N8Ti7Zr in C2/m by PET-OMat-S (machine-learned potential) => polycrystalline shear modulus in the Voigt-Reuss-Hill approximation 146.4 GPa, VRH Young's modulus 371.0 GPa
InN2Sc in P-4m2 by DFT-PBE => lattice parameter a 3.534 Å, unit-cell edge length c 4.908 Å, crystallographic density Dx 5.087 g/cm3, mean distance to the closest neighbouring atom 2.131 Å
CNTaTi in R3m by AM05 => density of electronic states g(E) within roughly 0.2 eV on either side of the Fermi level 0.327 states/eV per atom, mean carrier speed at the Fermi energy 6.804 10⁵ m/s
SeTeZn2 in R3m by DFT-PBE => crystallographic density Dx 5.284 g/cm3, mean distance to the closest neighbouring atom 2.533 Å, lattice parameter a 4.218 Å, unit-cell edge length c 20.64 Å, avg. NN distance at the Zn site (4 neighbors) 2.584 Å
rutile iridium dioxide, (110)-plane biaxial strain: +1% by DFT-PBEsol => volume per atom 11 Å3/atom [experimental value: unstrained IrO2 (P42/mnm): volume = 10.68 Å³/atom (diffraction)]
MoS4W in Pm, (001)-plane biaxial strain: +1.5% by DFT (LDA) => conduction-band effective mass 0.59 mₑ
tin carbide in P3m1 by DFT-PBEsol => calculated band gap 0.0 eV
Bi3AsO7 in P-1 by r2SCAN+rVV10 => hole conductivity effective mass (directional harmonic mean) 1.681 mₑ
Ca2Ge2MgPb in P-4m2, +2.4% biaxial strain in (110), no Poisson relaxation by DFT-PBE => calculated band gap 0.0 eV
germanium monoselenide, isolated sheet, isotropic in-plane strain of +1.5% by DFT-PBE => E_strain 2.131 meV/atom, mean in-plane 2D stress (positive = tensile) 0.421 N/m
As2Ba3La in Immm by DFT-r2SCAN => density of electronic states g(E) within roughly 0.2 eV on either side of the Fermi level 0.759 states/eV per atom
BrNSb4 in P3m1 by SevenNet-0 (machine-learned potential) (remark: doubtful: it includes the strain energy of another functional's geometry) => formation energy 0.2 eV atom⁻¹
fcc ruthenium metal by DFT-PBEsol => C44 264.4 GPa, Poisson's ratio from the Hill-averaged bulk and shear moduli 0.253, longitudinal sound velocity vl (polycrystalline) 6.949 km s⁻¹, transverse elastic wave velocity in the polycrystal 3.997 km s⁻¹, elastic Debye temperature θD 556.9 K [experimental value: Ru (P63/mmc): transverse speed of sound = 3668 m/s (polycrystal, 293 K); Ru (hcp, P63/mmc): Poisson's ratio = 0.25 (298 K, annealed), longitudinal speed of sound = 6534 m/s, or 6.534 km/s; Ru (hexagonal, P63/mmc): Debye temperature = 600 K]
SSeZn2 in P6_3mc, (0001)-plane biaxial strain: +3% by PET-OMat-S (machine-learned potential) => volume per atom 23 Å3/atom
C2K2Pt in P-3m1 by GW (G0W0 from PBE) => calculated minimum vertical band gap 1.386 eV
Cr2HfN3 in I4/mmm, constrained to the HfTi2N3 lattice by DFT-r2SCAN => density of electronic states g(E) within roughly 0.2 eV on either side of the Fermi level 0.231 states/eV per atom, spin polarization around the Fermi energy 16.63 %, largest local spin magnetic moment μ_spin 2.879 Bohr magnetons
K2FeGe2O6 in C2221 by DFT-r2SCAN => net spin moment 0.4 Bohr magnetons per atom
Al2BIn3N6 in P31m, under uniaxial strain of -0.5% in the [0001] direction by DFT-PBE => lowest Γ-point phonon frequency excluding acoustic modes (imaginary reported as negative) 137.4 cm⁻¹
Pb4SSeTe2 in P2/m, +1.8% [100]/[010] shear strain by DFT-PBE => mean distance to the closest neighbouring atom 3.102 Å, distance from tellurium to the closest atom in its first coordination shell 3.227 Å, maximum first-shell Te–neighbour separation r_max 3.288 Å
MgO10Si4Zn in Amm2 by DFT-PBE => bulk modulus K 172 GPa
Bi2Mg2Sr in P-3m1, constrained to the CaMg2Bi2 lattice by SevenNet-l3i5 (machine-learned potential) => bulk modulus K 46 GPa
BaO9Sr2Ti3 in P-3m1, +1% biaxial strain in (0001), no Poisson relaxation by mBJ => calculated minimum vertical band gap 2.889 eV
CdZnSiO4 in Pmma by DFT-PBEsol => calculated minimum vertical band gap 1.039 eV
γ'-molybdenum monocarbide by MACE-MPA-0 (machine-learned potential) => volume per atom 10 Å3/atom
F5LiV in C2/c by PBE+U => net spin moment 0.1 Bohr magnetons per atom
PbTiO2Te in I4mm by DFT-PBEsol => volume per atom 17 Å3/atom
wurtzite silicon carbide, under uniaxial strain of +1.2% in the [1-100] direction by DFT-PBEsol => volume per atom 10 Å3/atom [experimental value: unstrained SiC (P63mc): volume = 10.34 Å³/atom (diffraction)]
platinum silicide in P2_13 by DFT-PBEsol => lowest Γ-point phonon frequency excluding acoustic modes (imaginary reported as negative) 53.95 cm⁻¹
rutile (titania) by DFT-PBEsol (remark: doubtful) => lowest Γ-point phonon frequency excluding acoustic modes (imaginary reported as negative) 82.83 cm⁻¹
Al2Ga6S2Se3Te3 in Pm, at a pressure of 1.5 GPa by PBE+D3(BJ) => volume per atom 25 Å3/atom
L10 PdZn by DFT-PBE => formation energy -0.6 eV atom⁻¹
LuVIn in Fmm2 by revPBE (remark: doubtful: it includes the strain energy of another functional's geometry) => formation energy 0.0 eV atom⁻¹